Computed values

At the DFT (PBE) level, AgScO2 (space group P3m1) shows a lowest zone-centre optic mode frequency (negative when imaginary) of 45.85 cm⁻¹.
At the vdW-DF-cx level, NbMo2ReS8 (space group P-6m2) shows a volume of 17.8 A^3/atom.
At the DFT (LDA) level, Zr2Si3C4Ge (space group P3m1) shows a density of states N(E) averaged over approximately EF ± 0.2 eV of 0.175 states/eV per atom.
At the revPBE level, CdHgZn2Se4 (space group P3m1) (P3m1 site ordering, fraction of unlike pairs = 10%) (remark: doubtful: it includes the strain energy of another functional's geometry) shows an energy measured from that of the P3m1 ordering with an unlike-pair fraction of 20% of 0.156 meV atom⁻¹.
According to r2SCAN+rVV10, alpha-SnO (space group P4/nmm) has a bulk elastic modulus of 46 GPa. In experiments on SnO (P4/nmm), the bulk modulus is 35 GPa (powder, energy-dispersive X-ray diffraction under pressure).
According to MACE-MPA-0 (machine-learned potential), Pb2NbSnO6 (space group P4mm) (remark: doubtful: it relaxed to a cell whose proportions differ from the given one's by over 8%; without LO-TO splitting) has a maximum zone-center phonon frequency (no LO-TO splitting) of 840 cm⁻¹.
At the DFT (PBEsol) level, Ca2TiSnO6 (space group P4/mmm) (at 6 gigapascals) (remark: doubtful) shows an orientationally averaged effective hole mass (harmonic average) of 1.120 mₑ.
According to PET-OMAD-S (machine-learned potential), In2BP3 (space group P3m1) has a lowest zone-centre optic mode frequency (negative when imaginary) of 44.01 cm⁻¹.
At the PET-OMat-S (machine-learned potential) level, SnS2 (tin disulfide) (space group Fd-3m) shows a volume of 24.2 A^3/atom.
According to DFT (PBEsol), T2-V5B2Si (uniaxially strained by +1% along [001]) has a volume of 11.0 A^3/atom. Experimentally, unstrained V5B2Si (I4/mcm) has a volume of 11.38 Å³/atom (diffraction).
At the DFT (LDA) level, rhombohedral lanthanum aluminate (+2% equibiaxial strain in (11-20)) shows a static dielectric constant ε0 of 28.0. In experiments on unstrained LaAlO3 (perovskite, R-3c), the static permittivity is 23.
At the PET-OMat-S (machine-learned potential) level, Pt2Ir2SiGe3 (space group Pm) shows a formation energy from the elements of -0.49 eV atom⁻¹.
At the optB88-vdW level, phase III sodium sulfate shows a calculated bandgap energy of 4.92 eV.
At the hybrid DFT (HSE06) level, scheelite-type silver pertechnetate (space group I4_1/a) (uniaxial ε_[001] = +3%, ε⊥ = 0) shows a calculated bandgap energy of 2.84 eV.
According to PBE+U, RbNa7Fe2O6 (space group C2/m) has a lattice parameter a of 11.10 angstrom, a cell length b of 4.395 angstrom, a unit cell dimension c of 10.98 angstrom and a lattice parameter β (conventional cell) of 91.30 deg.
At the hybrid DFT (HSE06) level, Cs2CdPbI6 (space group Fm-3m) shows a calculated bandgap energy of 1.76 eV.